Cs2BaP2O7 (P21/c): calculated and measured properties

### Volume
| source | value | notes |
|---|---|---|
| measured | 18.54 Å³/atom | 296 K, diffraction |
| r²SCAN | 18.77 Å³/atom | calculated |
| r²SCAN+rVV10 | 18.28 Å³/atom | calculated |